First-principles data

## Pd5GeSi4 [P4/mmm]
PET-MAD-S 1.6 (machine-learned potential) results
volume: 14.5 Å³ per atom

## Na2MgZrSe4 [P2/m], +1% biaxial strain in the (010) plane
rSCAN results
computed band gap: 0.97 eV

## PbHg3ZnS5 [R3m]
PBEsol results
remark: without LO-TO splitting
highest zone-center phonon: 317 cm⁻¹

## Ba2N2Cl [C2/c]
HSE06 results
volume: 23.8 Å³ per atom

## K3AuI2 [I4/mmm]
HSE06 results
computed band gap: 3.46 eV

## RbScGeBr3Cl3 [P1]
HSE12 results
computed band gap: 4.48 eV

## AlIn3Te4 [Pm-3m]
PET-OMAD-S (machine-learned potential) results
formation energy: -0.26 eV per atom

## Cu3InRh2O6 [C2/m]
PET-OMAD-S (machine-learned potential) results
shear modulus (Hill average): 38.09 GPa
Young's modulus (Hill average): 105.8 GPa
highest zone-centre vibration of the computed cell: 688.4 cm⁻¹
energy of mixing from CuRhO2 and CuInO2 in the R-3m structure: 16.20 meV/atom
Poisson's ratio (Hill average): 0.389
longitudinal speed of sound in a polycrystal: 5.523 km/s

## MgGa2Te4 [I-4]
rev-vdW-DF2 results
electron effective mass: 0.39 electron masses

## Ta2InAl [I-4m2]
WC results
formation energy: 0.06 eV per atom

## anatase-type TaNO, -1.5% biaxial strain in the (001) plane
optB88-vdW results
energy relative to the unstrained cell: 6.844 meV/atom
mean in-plane stress, positive in tension: -5.492 GPa

## Nb3Te4 [P63/m]
HSE06 results
volume: 25.8 Å³ per atom
experiment: volume = 25.69 Å³/atom (diffraction)

## tilasite (CaMgAsO4F), at 8 GPa
PBEsol results
remark: without LO-TO splitting
highest zone-center phonon: 876 cm⁻¹

## Zr4GaSiC2 [P-6m2]
PET-OMAD-S (machine-learned potential) results
volume: 16.2 Å³ per atom

## LiIn3 [I4/mmm]
HISS results
computed band gap: 0.00 eV

## TiTaWAl [Imm2]
r²SCAN results
density: 11.16 g/cm³
mean distance to the nearest neighbour: 2.769 Å
mean distance from Ta to its 8 nearest neighbours: 2.770 Å

## BaCa3Sn8 [R32]
r²SCAN results
lowest optical phonon at the zone centre (negative if imaginary): -63.51 cm⁻¹

## Ba2GaO4 [I4/mmm]
HSE06 results
volume: 15.2 Å³ per atom

## Ca5MgSe6 [Cm]
HSE06 results
remark: doubtful: it includes the strain energy of another functional's geometry
energy of mixing from MgSe and CaSe in the F-43m structure: 12.77 meV/atom

## Fe2RuZn3 [P4/mmm]
HSE06 results
remark: doubtful: the cell isn't fully relaxed
computed band gap: 0.00 eV

## Sn2GeS5Se [P3m1]
HSE06 results
computed smallest direct gap: 1.366 eV

## Cs2HgSnTe4 [I-42m]
HSE06@PBE results
computed smallest direct gap: 1.775 eV

## In4GaP3As2 [R3m], -1.5% uniaxial strain along [11-20]
r²SCAN results
computed band gap: 0.28 eV

## MgBe3Se3Te [Pmm2]
PET-OMAD-S (machine-learned potential) results
remark: without LO-TO splitting
highest zone-center phonon: 552 cm⁻¹

## GaAl3N4 [C2/m]
PBEsol results
computed smallest direct gap: 3.404 eV
experiment: Al0.75Ga0.25N (alloy, wurtzite, P63mc): band gap = 5.25 eV (film, 300 K, deep-UV photoluminescence)

## ZrW2S2Se4 [P-3m1]
optB88-vdW results
bulk modulus: 40 GPa

## Sr2ZnI6 [C2/m]
rVV10 results
bulk modulus: 23 GPa

## YZr2N3 [I4/mmm], -0.5% biaxial strain in the (001) plane
WC results
density of states within about 0.2 eV of the Fermi level: 0.262 states/eV per atom
energy relative to the unstrained cell: 1.029 meV/atom
mean in-plane stress, positive in tension: -2.847 GPa

## ScAlN2 [P-4m2], +1% biaxial strain in the (001) plane
PBEsol results
volume: 12.4 Å³ per atom

## Pb2MgSnSe4 [P2/m]
HSE06 results
computed band gap: 0.18 eV

## MgCdSeTe [R3m]
LDA results
hole mass (harmonic mean over directions): 0.219 m_e

## GeSiO4 [P21/c]
r²SCAN results
computed band gap: 3.99 eV